Pd2AuSn (space group P4/mmm)
functional: r²SCAN
formation energy: -0.33 eV atom⁻¹

Al3Ga4N4P3 (space group Imm2), uniaxial strain ∥ [010]: +3%
functional: r2SCAN+rVV10
lattice parameter along the a axis: 3.478 Å
b-axis lattice constant: 3.582 Å
c-axis length: 33.07 Å
density: 4.102 g/cm³
average nearest-neighbor distance ⟨d_NN⟩: 2.086 Å
shortest P–neighbor distance in the first coordination shell: 2.280 Å

C18H8N4O2 (space group C2/m)
functional: HSE06+D3(BJ)
remark: without LO-TO splitting
top zone-centre optical mode: 3217 cm-1

rock salt plutonium monoantimonide
functional: r²SCAN
magnetization M: 2.51 μB/atom
experimental value: saturation moment per atom = 0.34 μB (single crystal, 5 K, SQUID magnetization)

M-yttrium tantalate (space group C2/c)
functional: r²SCAN
density: 7.513 g/cm³
average nearest-neighbor distance ⟨d_NN⟩: 1.965 Å
lattice parameter along the a axis: 6.997 Å
b-axis lattice constant: 10.97 Å
c-axis length: 5.067 Å
β (conventional cell): 130.6 deg
experimental value: b = 10.922 Å (powder X-ray diffraction, on the paper's own axes); YTaO4 (phase not stated): density = 7.5 g/cm³ (Nb-activated phosphor)

POCl3 (space group Pmn21)
functional: MACE-MPA-0+D3(BJ) (machine-learned potential)
remark: doubtful: it relaxed to a cell whose proportions differ from the given one's by over 8%
V/N: 28.3 Å³/atom

VMoFe2As4 (space group Pm)
functional: GGA-PBEsol
DOS near E_F (about ±0.2 eV): 0.675 states/eV per atom
spin polarisation near the Fermi level: -28.86 %
max. atomic spin moment m_s: 1.938 Bohr magnetons

ordered VPdGe0.5Si0.5 (space group Pmc21)
functional: r²SCAN
density: 7.955 g/cm³
average nearest-neighbor distance ⟨d_NN⟩: 2.460 Å
lattice parameter along the a axis: 3.850 Å
b-axis lattice constant: 7.429 Å
c-axis length: 6.065 Å
avg. NN distance at the V site (13 neighbors): 2.855 Å

Au2SnBi (space group Pmmn)
functional: optPBE-vdW
calculated bandgap energy: 0.00 eV

WSSe (space group Pm), +0.75% uniaxial strain along [001]
functional: GFN1-xTB (tight binding)
remark: doubtful: it relaxed to a cell whose proportions differ from the given one's by over 8%
conduction-band effective mass: 0.75 m_e

GdNiIn2 (space group Cmcm)
functional: GGA-PBEsol
V/N: 20.3 Å³/atom

LaScOSe2 (space group P4/nmm)
functional: GGA-PBEsol
V/N: 21.6 Å³/atom

Sr2NiO3F (space group P4/nmm)
functional: r2SCAN+rVV10
DOS near E_F (about ±0.4 eV): 0.217 states/eV per atom
spin polarisation near the Fermi level: 54.71 %
max. atomic spin moment m_s: 0.871 Bohr magnetons

ordered Sn2Ge2H3Cl5 (space group P-1)
functional: r2SCAN+D3(BJ)
V/N: 24.6 Å³/atom

CdMg5 (space group P-62m)
functional: HSE
DOS near E_F (about ±0.2 eV): 0.278 states/eV per atom

Ra2LaOsO6 (space group Fm-3m), (001)-plane biaxial strain: +3%
functional: r2SCAN+rVV10
max. atomic spin moment m_s: 2.155 Bohr magnetons
median optical transition energy E_med: 7.211 eV

TaPtSe4 (space group P2/m), 1 GPa
functional: r²SCAN
DOS near E_F (about ±0.2 eV): 0.516 states/eV per atom

ReCoIn (space group I4mm)
functional: HSE
magnetization M: 0.31 μB/atom

Ba2ScFeO6 (space group P4/mmm), spins up-up-down
functional: BLYP
remark: doubtful
energy referenced to the calculation started from parallel spins: 53.92 meV per Fe atom

ScInPo2 (space group P-3m1)
functional: WC
bulk modulus B_0: 36 GPa

VPt3 (space group Pm-3m)
functional: DFT-LDA
magnetization M: 0.32 μB/atom
experimental value: saturation moment per atom = 0.025 μB (4.2 K, high-field magnetization to 150 kOe)

Al4NBi3 (space group Amm2), 4 GPa
functional: r²SCAN
DOS near E_F (about ±0.2 eV): 0.389 states/eV per atom

Ag6BiSbTe4Se4 (space group P1)
functional: r²SCAN
DOS near E_F (about ±0.4 eV): 0.389 states/eV per atom

Ag2SiS2Se (space group Imm2)
functional: r²SCAN
conduction-band effective mass: 0.18 m_e